When hexagonal PtS2 (P63mc, No. 186) is calculated with hybrid DFT (HSE06), the computed min. direct gap is 1.91 eV, the computed fundamental gap including spin–orbit effects is 1.63 eV and the computed lowest direct bandgap including spin-orbit interaction is 1.95 eV. In the lab, PtS2 (P-3m1) shows a band gap of 0.95 eV (layer-type structure).
We ran hybrid DFT (HSE06) on monoclinic Sr2PmPaS6 (P21/c, No. 14) (remark: 4f levels left out) and found that its computed min. direct gap is 3.19 eV, its computed fundamental gap including spin–orbit effects is 2.95 eV and its computed lowest direct bandgap including spin-orbit interaction is 2.95 eV.
We ran hybrid DFT (HSE06) on rhombohedral Cd3SnCl8 (R-3m, No. 166) and found that its computed min. direct gap is 4.26 eV, its computed fundamental gap including spin–orbit effects is 3.34 eV and its computed lowest direct bandgap including spin-orbit interaction is 4.25 eV.
When monoclinic SrV6O11 (Cc, No. 9) is calculated with hybrid DFT (HSE06), the computed min. direct gap is 1.49 eV.
We ran hybrid DFT (HSE06) on SbB2O4F (P32) and found that its computed min. direct gap is 5.72 eV, its computed fundamental gap including spin–orbit effects is 5.54 eV and its computed lowest direct bandgap including spin-orbit interaction is 5.62 eV.
We ran r2SCAN+rVV10 on trigonal Na2CeN2 (P-3m1, No. 164) and found that its computed min. direct gap is 1.79 eV.
When LiCrBO3 (P-1) is calculated with hybrid DFT (HSE06), the computed min. direct gap is 3.72 eV.
When rhombohedral CdInSbS (R3m, No. 160) is calculated with hybrid DFT (HSE06), the computed min. direct gap is 0.28 eV and the computed fundamental gap including spin–orbit effects is 0.00 eV.
We ran hybrid DFT (HSE06) on tetragonal SrCaZn2F8 (I-4, No. 82) and found that its computed min. direct gap is 7.59 eV and its computed fundamental gap including spin–orbit effects is 7.59 eV.
When triclinic Ba2CuMgSb2F14 (P-1, No. 2) is calculated with DFT (r2SCAN), the computed min. direct gap is 1.54 eV and the computed fundamental gap including spin–orbit effects is 1.52 eV.
We ran hybrid DFT (HSE06) on monoclinic Ti2O(AsO4)2·H2O (C2, No. 5) and found that its computed min. direct gap is 5.05 eV and its computed fundamental gap including spin–orbit effects is 4.94 eV.
We ran r2SCAN+rVV10 on CsTmBeSe3 (P21/m) (remark: 4f levels left out) and found that its computed min. direct gap is 2.46 eV.
We ran hybrid DFT (HSE06) on triclinic La2MnCrO6 (P-1, No. 2) and found that its computed min. direct gap is 2.73 eV.
When C2H10As2N2O4 (C2/c) is calculated with hybrid DFT (HSE06), the computed min. direct gap is 4.83 eV and the computed fundamental gap including spin–orbit effects is 4.76 eV.
We ran hybrid DFT (HSE06) on cubic Cs2RbAsCl6 (Fm-3m, No. 225) and found that its computed min. direct gap is 4.28 eV and its computed fundamental gap including spin–orbit effects is 4.24 eV.
We ran hybrid DFT (HSE06) on orthorhombic Ba3CrN3 (Cmcm, No. 63) and found that its computed min. direct gap is 0.21 eV.
When monoclinic SrNb(PO4)2 (C2/m, No. 12) is calculated with DFT (r2SCAN), the computed min. direct gap is 1.04 eV.
We ran hybrid DFT (HSE06) on trigonal BaCrAsO6 (P312, No. 149) and found that its computed min. direct gap is 2.67 eV.
When monoclinic MnGa2S4 (C2/c, No. 15) is calculated with hybrid DFT (HSE06), the computed min. direct gap is 2.60 eV. In the lab, MnGa2S4 (I-4) shows a band gap of 3.47 eV (single crystal, in the basal plane, spectroscopic ellipsometry).
We ran hybrid DFT (HSE06) on Fr2NaLuCl6 (Fm-3m) and found that its computed min. direct gap is 6.73 eV, its computed fundamental gap including spin–orbit effects is 6.71 eV and its computed lowest direct bandgap including spin-orbit interaction is 6.71 eV.
We ran hybrid DFT (HSE06) on rhombohedral K3Tl3GeBr8 (R-3m, No. 166) and found that its computed min. direct gap is 3.86 eV, its computed fundamental gap including spin–orbit effects is 3.70 eV and its computed lowest direct bandgap including spin-orbit interaction is 3.73 eV.
When triclinic AgCu3F7 (P-1, No. 2) is calculated with hybrid DFT (HSE06), the computed min. direct gap is 3.47 eV.
We ran hybrid DFT (HSE06) on sternbergite (AgFe2S3) and found that its computed min. direct gap is 2.21 eV.
We ran hybrid DFT (HSE06) on orthorhombic In2Te3 (Imm2, No. 44) and found that its computed min. direct gap is 0.97 eV, its computed fundamental gap including spin–orbit effects is 0.85 eV and its computed lowest direct bandgap including spin-orbit interaction is 0.85 eV. In experiments on In2Te3 (F-43m), the smallest direct gap is 1.14 eV (298 K). In experiments on In2Te3 (sphalerite, F-43m), the band gap is 1.04 eV.